Simulation summary

Compound  Symmetry  System  observed  Functional  Result
trigonal TmGeO  P-3m1  -  -  DFT (r2SCAN)  mean atomic volume 16.9 Å³ per atom
monoclinic BaB2C8  Cc  -  -  hybrid DFT (HSE06)  mean atomic volume 13.3 Å³ per atom
monoclinic lutetia (Lu2O3)  C2/c  -  Lu2O3 (I213): volume 14.02 Å³/atom (diffraction)  hybrid DFT (HSE06)  mean atomic volume 14.1 Å³ per atom
SiC  Pbca  -  SiC (hexagonal, P63mc): density 3.21 g/cm³ (293 K); SiC (zinc blende, F-43m): cohesive energy 1185 kJ/mol  DFT (r2SCAN)  density ρ 3.18 g/cm3; E_coh 6.40 eV atom⁻¹
monoclinic Tl2Sn2S3 (010) surface  C2/c  -  -  r2SCAN+rVV10  surface formation energy 0.32 J m⁻²
monoclinic BiGeC2NH8S4  P21  -  -  r2SCAN+rVV10  mean atomic volume 13.7 Å³ per atom
triclinic MnSi4P5  P1  -  -  DFT (r2SCAN)  shear modulus μ 90 GPa; E-modulus 214 GPa
rhombohedral Bi4Te3S3 (11-20) surface  R3m  -  -  r2SCAN+rVV10  surface formation energy 0.60 J m⁻²
tetragonal AgCuB2Se4  I-4  temperature: 900, carriers: electrons, doping: 19  -  DFT (r2SCAN)  μe (AMSET, 900 K, second-best axis) 34 cm2/V·s; ratio of POP to total scattering rate for electrons in the pristine crystal at T = 900 K 86 %; Fröhlich scattering rate for electrons in the pristine material at 900 K 78.6 per ps; electron mobility at n = 10¹⁹ cm⁻³ and 900 K (AMSET) 27 cm2/V·s; electrical conductivity at an electron concentration of 10¹⁹ cm⁻³ and 900 K (AMSET) 44 S/cm; maximum n-type power factor along the best axis at 900 K (AMSET) 33.0 μW/(cm K²)
orthorhombic LaSiN2H (210) surface  Pca21  -  -  DFT-PBEsol  surface formation energy 1.32 J m⁻²
MgV2O4  I41/a  -  MgV2O4 (Fd-3m): volume 10.66 Å³/atom (diffraction)  r2SCAN+U  mean atomic volume 10.7 Å³ per atom
pyrite-type MgTe2  Pa-3  -  -  HSEsol  calculated Eg 1.79 eV
Bi2GeO5  Cmc21  -  Bi2GeO5 (orthorhombic, Cmc21): optical gap 3.35 eV (powder, nanostructure, from absorption edge near 370 nm, nanosheet microflowers, UV-vis diffuse reflectance)  DFT (r2SCAN)  calculated smallest valence-to-conduction band separation at the same k-point 3.13 eV; calculated E_gap with SO coupling 2.74 eV
trigonal potassium pentavanadate (K3V5O14)  P31m  -  -  r2SCAN+rVV10  BTE-calculated LTC along the a axis at 300 K using r2SCAN 1.46 W/m-K; κL along b at 300 K (r2SCAN, phonon BTE) 1.46 W/m-K; κL along c at 300 K (r2SCAN-BTE) 0.62 W/m-K; phonon mean free path at 50% cumulative lattice thermal conductivity at 300 K (BTE, r2SCAN) 1.8 nm; directionally averaged lattice thermal conductivity κl at 300 K for a monoisotopic composition (Peierls–Boltzmann equation, r2SCAN) 1.18 W/m-K; 4ph scattering rate Γ_4ph normalised by the total rate for heat-carrying modes at 300 K (BTE with r2SCAN force constants) 27.2 %
Li2Hg  P6222  (11-22) surface  -  DFT (r2SCAN)  surface formation energy 0.62 J m⁻²
rhombohedral In2Sb2Te3  R-3m  -  -  rev-vdW-DF2  mean atomic volume 31.0 Å³ per atom